Calculated properties

TiCu (No. 187) was studied in RPBE, where its mean atomic volume equals 15.1 Å³/atom. Experiment gives TiCu (P4/mmm) a volume of 14.08 Å³/atom (diffraction). Within EAM (force field), NiW (No. 166) is found to have a mean atomic volume of 14.4 Å³/atom. Within revPBE, ZrTiSi4 (Amm2) is found to have a mean atomic volume of 15.8 Å³/atom. Within GGA-PBEsol, Sn3Si4C5Ge2 (No. 8) ((001) plane strained biaxially by -1.6%) is found to have a mean atomic volume of 14.7 Å³/atom.